With PET-OMat-S (machine-learned potential), we obtain for MgGeV2O8 in Amm2 (remark: without LO-TO splitting) an ω_max(Γ) of 878 cm^-1.
Calculations on GaP in P6_3mc (on the lattice of GaAs) with DFT-PBE (remark: without LO-TO splitting) yield an ω_max(Γ) of 300 cm^-1. In the lab, unstrained GaP (F-43m) shows a highest zone-centre phonon of 366 cm⁻¹ (300 K, infrared reflectivity).
With PBE+D3(BJ)+SOC, we obtain for CsI in Fm-3m (+3% biaxial strain in the (001) plane, other dimensions held) (remark: without LO-TO splitting) an ω_max(Γ) of 68 cm^-1. Experimentally, unstrained CsI (Pm-3m) has a highest zone-centre phonon of 63.71 cm⁻¹ (measured phonon dispersion).
With DFT-PBE, we obtain for NaNbS2 in P6_3/mmc (+1.5% biaxial strain in the (10-10) plane) (remark: without LO-TO splitting) an ω_max(Γ) of 397 cm^-1.
Calculations on ScAl3N4 in Pmm2 (on the lattice of GaAl3N4) with DFT (r2SCAN) (remark: without LO-TO splitting) yield an ω_max(Γ) of 817 cm^-1.
Calculations on Hg2MgSTe2 in Imm2 (+2% uniaxial strain along [100], other dimensions held) with MACE-MPA-0 (machine-learned potential) (remark: without LO-TO splitting) yield an ω_max(Γ) of 251 cm^-1.
Calculations on ZnSnGe2O7 in C2 with MACE-MPA-0 (machine-learned potential) (remark: without LO-TO splitting) yield an ω_max(Γ) of 889 cm^-1.
Calculations on GaAlN2 in P4/mmm (+0.8% biaxial strain in the (001) plane) with DFT-PBEsol (remark: without LO-TO splitting) yield an ω_max(Γ) of 651 cm^-1.
With PET-OMAD-S (machine-learned potential), we obtain for InGaN2 in R3m (remark: without LO-TO splitting) an ω_max(Γ) of 642 cm^-1.
With Stillinger-Weber (force field), we obtain for Cd4HgSe5 in P63mc (remark: without LO-TO splitting) an ω_max(Γ) of 258 cm^-1.
With PET-OMAD-S (machine-learned potential), we obtain for InAuP2 in R3m (remark: without LO-TO splitting) an ω_max(Γ) of 303 cm^-1.
With SevenNet-0 (machine-learned potential), we obtain for Cr2NF2Cl in Pmmm (remark: without LO-TO splitting) an ω_max(Γ) of 346 cm^-1.